First-principles data

| crystal | symmetry | case | measured | functional | volume [Å³ per atom] |
|---|---|---|---|---|---|
| CuGe₂P₃ | Cc | - | - | r²SCAN | 19.1 |
| KCr₂F₆ | P4/mmm | - | - | r²SCAN | 14.0 |
| Pa3Sb4 | I-43d | - | - | r²SCAN | 27.9 |
| Sr₂Sb₂O₂Se₃ | C2/c | nonmagnetic calculation | Sr2Sb2O2Se3 (P21/c): volume 24.05 Å³/atom (295 K, diffraction) | r²SCAN | 25.1 |
| ZrCr₂H₂ | I4̄ | - | - | PBE | 10.3 |
| CaMoO₃(SeO₃) | P3 | - | - | r2SCAN+U | 13.7 |
| Ca₂Rh₃Be | P6₃/mmc | - | - | r²SCAN | 16.6 |
| RbGaS2 | C2/c | - | - | r2SCAN+rVV10 | 27.8 |
| Mn2(CO3)F2 | C2 | - | - | r²SCAN | 13.3 |
| hexagonal CoNiP | - | - | - | PBE | 10.8 |
| La₂MgH₂ | I4/mmm | - | - | r2SCAN+D3 | 21.8 |
| LaAu₅Sb₂ | R3 | - | - | r²SCAN | 22.7 |
| Cs₂PbSn | Pnn2 | - | - | r2SCAN+rVV10 | 49.3 |
| Tl₃Y₂Br₉ | P3̄m1 | - | - | r2SCAN+rVV10 | 34.1 |
| ordered Hg₀.₅Cd₀.₅Te | Pmn2₁ | - | - | r2SCAN+rVV10 | 33.4 |
| TiFe2Co5 | I4/mmm | - | - | r²SCAN | 11.7 |
| K₂MgSiS₄ | C2 | - | - | r²SCAN | 27.1 |
| Ta2W3Si4 | P21/c | - | - | r²SCAN | 14.8 |
| KBaSb | P6₃/mmc | - | - | optB86b-vdW | 37.8 |
| SrTiTeO6 | P312 | - | - | PBE | 14.4 |
| MoP3S2 | P2/m | - | - | r2SCAN+rVV10 | 20.2 |
| LiCoO2 | P-1 | - | LiCoO2 (R-3m): volume 8.04 Å³/atom (298 K, diffraction) | r²SCAN | 8.0 |
| Ba₂CuScO₄ | P4/mmm | - | - | r²SCAN | 17.0 |
| LaSnSbO₆ | P6₃22 | - | - | r²SCAN | 14.3 |